Calculated properties

When GeNbO3 (space group Amm2) is calculated with SevenNet-0 (machine-learned potential) (remark: without LO-TO splitting), the highest phonon wavenumber at q = 0 (without LO–TO splitting) is 416 cm-1.
We ran HSE06 hybrid DFT on a two-dimensional structure of Al2SeS (isotropic in-plane strain of +1.5%) and found that its E_vac − E_VBM is 6.51 eV.
We ran MACE-MPA-0 (machine-learned potential) on Au2KRb (space group Fm-3m) (at 2 gigapascals) and found that its cell volume per atom is 30.7 Å³ per atom.
We ran HSE06@PBE on a two-dimensional structure of aluminum chloride (isotropic in-plane strain of +2%) and found that its theoretical minimum vertical band gap is 7.105 eV.
When MoWSe3Te (space group P3m1) (-2.4% equibiaxial strain in (0001)) is calculated with HSE06@PBE, the theoretical minimum vertical band gap is 1.752 eV.
When a sheet of VSnSe4 (+1.5% biaxial strain in its plane) is calculated with DFT (PBE), the mean nearest-neighbour (NN) spacing is 2.568 Å, the vertical height h between the lowest and highest atoms is 3.083 Å, the shortest Se nearest-neighbour distance is 2.514 Å and the d_max from Se to its first coordination shell is 2.774 Å.
We ran DFT (PBEsol) on Te (space group Pm-3m) (-2.4% biaxial strain in the (001) plane) (remark: doubtful) and found that its electronic DOS g(EF) is 0.527 states/eV per atom and its strain-induced change in total energy is 15.38 meV atom⁻¹.
When antiperovskite InLa3N (+1.2% equibiaxial strain in (001)) is calculated with PET-MAD-S 1.6 (machine-learned potential), the cell volume per atom is 27.1 Å³ per atom. Experimentally, unstrained InLa3N (Pm-3m) has a volume of 26.96 Å³/atom (diffraction).
When AlCuNiRu (space group P4mm) is calculated with MACE-MPA-0 (machine-learned potential), the cell volume per atom is 12.4 Å³ per atom.
When a two-dimensional structure of molybdenum disulfide (fixed TaS2 cell) is calculated with DFT (PBEsol), the theoretical band gap is 0.75 eV.
We ran r²SCAN+rVV10 on Al2IrTi (space group I4/mmm) and found that its density of electronic states g(E) within roughly 0.2 eV on either side of the Fermi level is 0.601 states/eV per atom, its mean Fermi speed is 3.260 10⁵ m/s, its spin polarisation of the electronic states near the Fermi level is 78.24 % and its maximum spin magnetic moment on a single atom is 0.981 μB.
When Be12V (space group I4/mmm) is calculated with DFT-LDA, the total magnetic moment per atom is 0.00 μ_B/atom.
When lutetium tantalate (space group Pmn21) is calculated with DFT (PBEsol), the incompressibility is 108 GPa.
When AlIn2P3 (space group P3m1) is calculated with HSE06 hybrid DFT, the theoretical band gap is 1.89 eV.
When BiMgK (space group P4/nmm) is calculated with PET-OMat-S (machine-learned potential), the cell volume per atom is 34.8 Å³ per atom.
We ran GFN1-xTB (tight binding) on anatase TiO2 (space group I41/amd) (+1% biaxial strain in the (001) plane) and found that its cell volume per atom is 10.2 Å³ per atom. Experiment gives unstrained TiO2 (I41/amd) a volume of 11.36 Å³/atom (diffraction).
We ran HSE06 hybrid DFT on HfVO4 (space group P21) (spins ferromagnetic) and found that its total magnetic moment per atom is 0.17 μ_B/atom.
When Ga3Cd5 (space group R-3m) is calculated with DFT (PBE), the theoretical band gap is 0.00 eV.
When In2PAs (space group Pmn21) is calculated with r2SCAN meta-GGA, the VRH shear modulus G is 31.83 GPa, the isotropic Young's modulus in the Voigt–Reuss–Hill (VRH) scheme is 81.73 GPa, the Poisson's ratio from the Hill-averaged bulk and shear moduli is 0.284, the HV (empirical estimate) is 4.807 GPa and the longitudinal sound velocity vl (polycrystalline) is 4.526 km/s.
When tetragonal platinum(II) sulfide (+0.75% equibiaxial strain in (001)) is calculated with DFT (PBEsol), the strain-induced change in total energy is 1.021 meV atom⁻¹ and the mean in-plane stress σ∥ (positive = tensile) is 1.186 GPa.
When cristobalite-type BPO4 (space group I-4) (+2.25% biaxial strain in the (001) plane, other dimensions held) is calculated with r2SCAN meta-GGA, the mean nearest-neighbour (NN) spacing is 1.478 Å, the shortest B nearest-neighbour distance is 1.467 Å and the d_max from B to its first coordination shell is 1.467 Å.
When antimony sulfobromide (space group Pnma) (+2.4% equibiaxial strain in (100)) is calculated with r²SCAN+D3(BJ) (remark: doubtful: the k-points may have missed a band edge, or a crossing of bands), the electron effective mass m* is 0.43 m₀.
We ran DFT-LDA on ZrHf4CN4 (space group R3m) ((0001) plane strained biaxially by +2%, remaining dimensions unchanged) and found that its density of electronic states g(E) within roughly 0.2 eV on either side of the Fermi level is 0.315 states/eV per atom.
We ran DFT (PBE) on Pd3Co2Fe2 (space group I4mm) and found that its density of electronic states g(E) within roughly 0.2 eV on either side of the Fermi level is 0.865 states/eV per atom, its spin polarisation of the electronic states near the Fermi level is -65.00 % and its maximum spin magnetic moment on a single atom is 2.877 μB.
When LaTaP2Cl2 (space group R-3m) is calculated with r2SCAN meta-GGA (remark: doubtful: the gap is so narrow that the bands may be crossed or inverted), the theoretical minimum vertical band gap is 0.172 eV.
When LiAlMnO4 (space group Pnma) is calculated with r2SCAN meta-GGA, the maximum spin magnetic moment on a single atom is 2.890 μB.
We ran DFT (PBE) on L12 Zn3Ti and found that its incompressibility is 100 GPa.
We ran HSE03 on a two-dimensional structure of Cr4S3OBr4 (isotropic in-plane strain of +0.5%) (remark: doubtful: the step to a band edge, which was taken from another method's bands, may not hold here) and found that its theoretical band gap is 1.77 eV.
We ran DFT (PBEsol) on zirconium titanate (space group C2/m) (+0.75% equibiaxial strain in (010)) and found that its strain-induced change in total energy is 1.504 meV atom⁻¹ and its mean in-plane stress σ∥ (positive = tensile) is 2.404 GPa.
We ran optB88-vdW on Zr3HfO8 (space group Pmm2) (-1.6% equibiaxial strain in (100)) and found that its theoretical minimum vertical band gap is 4.187 eV.
We ran MACE-MPA-0 (machine-learned potential) on AlGaSc2O6 (space group Cm) (remark: without LO-TO splitting) and found that its highest phonon wavenumber at q = 0 (without LO–TO splitting) is 744 cm-1.
We ran DFT-LDA on LaHg2 (space group P6/mmm) (remark: without LO-TO splitting) and found that its highest phonon wavenumber at q = 0 (without LO–TO splitting) is 123 cm-1.